Benchmark for Tb2CuB8O16 (P21/c)

Volume: calculated: r2SCAN+U 9.84 Å³/atom; r²SCAN 9.84 Å³/atom | expt.: 9.87 Å³/atom (diffraction)